We ran PBEsol on VF3 (space group Pm-3m) (remark: without LO-TO splitting) and found that its top optical phonon is 527 cm-1.
When YPd2AlGa2 (space group P-3m1) (in the YPd2ZnGa2 lattice) is calculated with r²SCAN-L, the density of states within about 0.2 eV of the Fermi level is 0.467 states/eV per atom.
We ran PBEsol on TiRh2 (space group P2/m) and found that its density of states within about 0.4 eV of the Fermi level is 0.692 states/eV per atom.
When CaTiPt2Ge (space group I-4m2) is calculated with optPBE-vdW, the density of states within about 0.2 eV of the Fermi level is 0.748 states/eV per atom.
When Pt5Ag3 (space group R-3m) is calculated with LDA, the density of states within about 0.2 eV of the Fermi level is 0.728 states/eV per atom.
We ran r2SCAN on ScPdCuGe2 (space group I-4m2) (-3.6% biaxial strain in the (001) plane) and found that its lattice constant a is 3.794 Å, its lattice constant c is 10.98 Å, its density is 7.569 g/cm³, its mean distance to the nearest neighbour is 2.517 Å, its shortest distance from Ge to its first shell of neighbours is 2.369 Å and its longest distance from Ge to its first shell of neighbours is 2.456 Å.
We ran LDA on B3P2Bi (space group P3m1) (on the lattice of B3P2Sb) and found that its density of states within about 0.4 eV of the Fermi level is 0.087 states/eV per atom.
When ordered Al2Se2.5S0.5 (space group P1) is calculated with r2SCAN, the hole mass (harmonic mean over directions) is 1.215 m_e, the highest zone-centre vibration of the computed cell is 429.6 cm⁻¹ and the energy of mixing from Al2Se3 and Al2S3 in the Cc structure is 5.860 meV/atom.
We ran PET-MAD-S 1.6 (machine-learned potential) on Sn2GeSTe2 (space group P3m1) (at 2 GPa) and found that its volume is 27.2 Å³/atom.
We ran PBEsol on Cu2NiSiS4 (space group I-42m) (remark: not the ground state) and found that its volume is 16.6 Å³/atom.
We ran LDA on WNi3Mg2 (space group P4/mmm) and found that its density of states within about 0.2 eV of the Fermi level is 0.549 states/eV per atom, its shear modulus (Hill average) is 74.80 GPa, its Young's modulus (Hill average) is 192.1 GPa, its elastic constant C11 is 278.4 GPa, its elastic constant C12 is 70.15 GPa and its elastic constant C13 is 115.1 GPa.
We ran r2SCAN on Cd3Pt4Hg (space group I4/mmm) (on the lattice of Cd3Pt4Zn) and found that its density of states within about 0.2 eV of the Fermi level is 0.224 states/eV per atom.
When In2B2P3Sb (space group R3m) is calculated with r2SCAN, the energy of formation is 0.05 eV/atom.
When LaSc3S4 (space group Pm-3m) (ε_biax = +1.5% in the (001) plane) is calculated with MACE-MPA-0 (machine-learned potential), the volume is 20.8 Å³/atom.
We ran PBEsol on ZrNiCu4 (space group F-43m) and found that its energy of formation is -0.18 eV/atom.
We ran N12-SX on MoMn2Si (space group Fm-3m) and found that its calculated band gap is 0.00 eV.
When HfVS2Te2 (space group P-3m1) is calculated with rVV10, the density is 6.437 g/cm³, the mean distance to the nearest neighbour is 2.674 Å, the lattice constant a is 3.651 Å, the lattice constant c is 12.26 Å and the mean distance from the V site to its 6 nearest neighbours is 2.470 Å.
When MgAs2O6 (space group P-31m) is calculated with PBEsol, the shear modulus (Hill average) is 80.67 GPa, the Young's modulus (Hill average) is 203.1 GPa, the elastic constant C11 is 346.7 GPa, the elastic constant C12 is 135.6 GPa and the elastic constant C13 is 54.91 GPa.
When NbMo3S2Se6 (space group P3m1) is calculated with PBEsol, the density of states within about 0.4 eV of the Fermi level is 0.222 states/eV per atom.
We ran PET-MAD-S 1.6 (machine-learned potential) on LiCN (space group Pnma) (remark: doubtful: it relaxed to a cell whose proportions differ from the given one's by over 8%) and found that its volume is 17.5 Å³/atom. Experimentally, LiCN (Pnma) has a volume of 17.69 Å³/atom (diffraction).
When La4AlGa3 (space group Cm) is calculated with r2SCAN, the volume is 28.5 Å³/atom.
When alpha-quartz SiO2 is calculated with TPSS, the volume is 13.7 Å³/atom. When SiO2 (P3221) is measured, the volume is 12.62 Å³/atom (diffraction).
When HfIrCu (space group Cmcm) (-0.8% biaxial strain in the (010) plane) is calculated with HSE06 (remark: without LO-TO splitting), the top optical phonon is 240 cm-1.
When VWMo2Si8 (space group P4/mmm) is calculated with PBEsol, the lowest optical phonon at the zone centre (negative if imaginary) is 111.3 cm⁻¹, the resistivity from phonons at 300 K (in the basal plane) is 17.93 μΩ cm, the resistivity from phonons at 300 K (along c) is 60.42 μΩ cm, the electron-phonon coupling constant λ is 0.170 and the electrons' mean free path at 300 K is 16.57 nm.
When ordered Ta1.5Nb0.5Re (space group P4/mmm) is calculated with vdW-DF-cx, the volume is 16.5 Å³/atom.
We ran PET-OMat-S (machine-learned potential) on Ga2BN2Sb (space group Cm) and found that its volume is 15.9 Å³/atom.
When Ga3AlSb2P2 (space group Cmm2) is calculated with r2SCAN (remark: without LO-TO splitting), the top optical phonon is 389 cm-1.
We ran PBEsol on MgPb2SnTe3S (space group Pm) (remark: doubtful: the cell and its end members may not have kept one structure) and found that its energy of mixing from MgPb2SnTe4 and MgPb2SnS4 in the P2/m structure is 21.38 meV/atom.
We ran r2SCAN on MgLa2TiO6 (space group R-3) and found that its density is 6.098 g/cm³, its mean distance to the nearest neighbour is 2.055 Å, its lattice constant a is 5.591 Å, its lattice constant c is 13.46 Å and its mean distance from the Ti site to its 6 nearest neighbours is 1.955 Å.
We ran r²SCAN+SOC on HgZnSSe (space group R3m) (ε_biax = -1.5% in the (0001) plane) and found that its volume is 23.7 Å³/atom.
We ran PET-OMat-S (machine-learned potential) on YScGa2N4 (space group P4/mmm) and found that its elastic constant C44 is 123.2 GPa, its Poisson's ratio (Hill average) is 0.212, its longitudinal speed of sound in a polycrystal is 7.517 km/s, its transverse speed of sound in a polycrystal is 4.546 km/s and its elastic Debye temperature is 655.9 K.
When AuAlSeS (space group P2) is calculated with LAK (remark: doubtful: it includes the strain energy of another functional's geometry), the energy of mixing from AuAlS2 and AuAlSe2 in the P2/c structure is 11.19 meV/atom.